{"formula": "sudburyite (PdSb)", "sg": "P63/mmc", "case": "+3% biaxial strain in the (10-10) plane", "xc": "MACE-MPA-0 (machine-learned potential)", "volume [Å³ per atom]": 21.6, "experiment": "unstrained PdSb (P63/mmc): volume 20.10 Å³/atom (diffraction)"}
{"formula": "ordered Hf0.5Ti0.5N", "sg": "P-6m2", "case": "+1% uniaxial strain along [1-100]", "xc": "CHGNet 0.3.0 (machine-learned potential)", "volume [Å³ per atom]": 10.7}